Calculations on AlInZnSe4 [I-4] with r2SCAN+rVV10 yield an elastic constant (C11) of 63.4 GPa, an elastic constant (C12) of 38.6 GPa, an elastic constant (C13) of 32.1 GPa, an elastic constant (C33) of 62.1 GPa, an elastic constant (C44) of 32.4 GPa and an elastic constant (C66) of 39.2 GPa.

Calculations on K3Sr2TaO6 [C2/m] with HSE06 yield a calculated least direct gap of 5.19 eV, a calculated band gap with spin-orbit coupling of 5.18 eV and a calculated least direct gap with spin-orbit coupling of 5.19 eV.

Calculations on In5NbSc6 [Cmmm] with r²SCAN yield an interband ε2 (0.5 eV) of 57, an interband ε2 (0.75 eV) of 33, an interband ε2 (1 eV) of 25, an interband ε2 (1.25 eV) of 25, an interband ε2 (1.5 eV) of 29 and an interband ε2 (2 eV) of 21.

With r²SCAN, we obtain for BiPdMg3 [P21/m] a plasma frequency of 3.83 eV, a rms Fermi velocity of 6.43 ×10⁵ m/s, a resistivity times mean free path of 23.0 ×10⁻¹⁶ Ω m², a lowest plasma frequency of 2.84 eV, a highest plasma frequency of 4.40 eV and a resistivity times mean free path along best axis of 17.5 ×10⁻¹⁶ Ω m².

With HSE06, we obtain for BiGeF7 [P21] a calculated least direct gap of 6.54 eV, a calculated band gap with spin-orbit coupling of 5.36 eV and a calculated least direct gap with spin-orbit coupling of 5.58 eV.

Calculations on La2Pt4In3 [Cmce] with r²SCAN yield a states at the Fermi level per eV per atom of its element (La 5d) of 0.62, a states at the Fermi level per eV per atom of its element (La 4f) of 0.078, a states at the Fermi level per eV per atom of its element (Pt 5d) of 0.29, a states at the Fermi level per eV per atom of its element (In 5s) of 0.047 and a states at the Fermi level per eV per atom of its element (In 5p) of 0.43.

Calculations on GaGeBr3 [Cmcm] with r2SCAN+rVV10 shifted to the HSE06 gap yield a refractive index at 589 nm (along a) of 2.88, a refractive index at 589 nm (along b) of 2.75 and a refractive index at 589 nm (along c) of 2.84.

Calculations on C5H11NO2 [P21/c] with r2SCAN+rVV10 yield a volume of 8.1 Å³/atom. In experiments on it, the volume is 8.79 Å³/atom (100 K, diffraction).

With r²SCAN, we obtain for Ni19Y3B10 [C2/m] a states at the Fermi level per eV per atom of its element (Y 4d) of 0.32, a states at the Fermi level per eV per atom of its element (Ni 3d) of 0.60 and a states at the Fermi level per eV per atom of its element (B 2p) of 0.28.

With r²SCAN, we obtain for Pd9NbSc2 [P4/mmm] a colour CIELAB (L*) of 81, a colour CIELAB (a*) of 3, a colour CIELAB (b*) of -3 and a colour CIELAB (C*) of 4.

With r²SCAN, we obtain for RhZnCuF6 [P42nm] a bulk over shear modulus of 4.35, a longitudinal sound speed of 5.22 km/s, a transverse sound speed of 2.19 km/s, a mean sound speed of 2.48 km/s, a Debye temperature of 322 K and a minimum lattice thermal conductivity of 1.0 W/(m K).

Calculations on Ag7Cr [Fm-3m] with r²SCAN yield a net moment of 0.57 μB/atom.

Calculations on GaGdI [P-3m1] with r2SCAN+rVV10 yield an energy of formation of -1.20 eV/atom.

With r²SCAN, we obtain for ullmannite-type IrSbS a mean Bader charge (Ir) of -0.24 e, a mean Bader charge (Sb) of 0.87 e and a mean Bader charge (S) of -0.63 e.

With r2SCAN+rVV10, we obtain for DyNd3Tl4S8 [R-3m] an energy of formation of -1.69 eV/atom.

With r²SCAN, we obtain for Mn4Ti5Mg [P4/mmm] a unscreened plasma energy of free electrons of 3.00 eV, a least unscreened plasma energy over polarisations of 1.99 eV, a lowest plasmon of 15.42 eV, a sunlight absorbed by an opaque piece of 43 %, a daylight through a 10 nm film of 19 % and a width of hyperbolic range of 0.00 eV.

With r2SCAN shifted to the HSE06 gap, we obtain for Pu2C3N6 [C2/m] a calculated onset above band gap of 0.24 eV, an onset of direct absorption at 10 per μm of 3.44 eV, a direct absorption at 589 nm of 0.00 per μm and an efficiency of an ideal solar cell 0.5 μm thick by direct absorption of 6.8 %.

With r2SCAN shifted to the HSE06 gap, we obtain for CaMg2AsN [P4/mmm] a refractive index at 589 nm (across c) of 3.23 and a refractive index at 589 nm (along c) of 3.41.

With r²SCAN, we obtain for Sr2ZnInO5 [Cmc21] a quadrupole coupling size (In) of 130 MHz and a highest NQR line (In) of 21.3 MHz.

With r²SCAN, we obtain for Fe2IrGa [P4/mmm] a bulk modulus of 205 GPa.

Calculations on Ca5Si7 [P-62m] with r²SCAN yield an elastic constant (C11) of 114 GPa, an elastic constant (C12) of 32.7 GPa, an elastic constant (C13) of 33.2 GPa, an elastic constant (C33) of 135 GPa and an elastic constant (C44) of 27.7 GPa.

With r2SCAN+rVV10, we obtain for UPm6S12 [R-3] an energy of formation of -2.15 eV/atom.

With r²SCAN, we obtain for Pt2PdTi2 [P4/mbm] an interband ε2 (0.5 eV) of 101, an interband ε2 (0.75 eV) of 69, an interband ε2 (1 eV) of 46, an interband ε2 (1.25 eV) of 31, an interband ε2 (1.5 eV) of 22 and an interband ε2 (2 eV) of 22.

With r²SCAN, we obtain for ZnCu3Pd [C2/m] a volume of 12.6 Å³/atom.

Calculations on KCo2SbCl8 [R-3] with r2SCAN+U+rVV10 yield a mean Bader basin volume (K) of 24.2 Å³, a mean Bader basin volume (Co) of 12.9 Å³, a mean Bader basin volume (Sb) of 18.5 Å³ and a mean Bader basin volume (Cl) of 30.4 Å³.

With r2SCAN+rVV10, we obtain for AgGa2Se4 [I-4] a band centre from the Fermi level (filled shells, Se 4p) of -2.35 eV.

With HSE06, we obtain for RbKGa2Pb2 [P4mm] a calculated band gap of 0.00 eV.

With r²SCAN, we obtain for InZnTi6 [Pm-3] a states at the Fermi level per eV per atom of its element (Ti 3d) of 0.62, a states at the Fermi level per eV per atom of its element (Zn 3d) of 0.015, a states at the Fermi level per eV per atom of its element (In 5s) of 0.018 and a states at the Fermi level per eV per atom of its element (In 5p) of 0.18.

Calculations on InCoLa3 [C2/m] with r²SCAN yield a states at the Fermi level per eV per atom of its element (La 5d) of 0.73, a states at the Fermi level per eV per atom of its element (La 4f) of 0.086, a states at the Fermi level per eV per atom of its element (Co 3d) of 0.34, a states at the Fermi level per eV per atom of its element (In 5s) of 0.039 and a states at the Fermi level per eV per atom of its element (In 5p) of 0.48.

With r2SCAN+U, we obtain for FeAmTeO6 [P-31c] an energy of formation of -2.01 eV/atom.

Calculations on AlPd6Cr [Cmmm] with r²SCAN yield a quadrupole coupling size (Al) of 6.18 MHz and a highest NQR line (Al) of 1.85 MHz.

Calculations on Nb3As [P42/n] with r²SCAN yield a reflectance (450 nm) of 54 %, a reflectance (550 nm) of 57 %, a reflectance (633 nm) of 58 % and a reflectance (650 nm) of 58 %.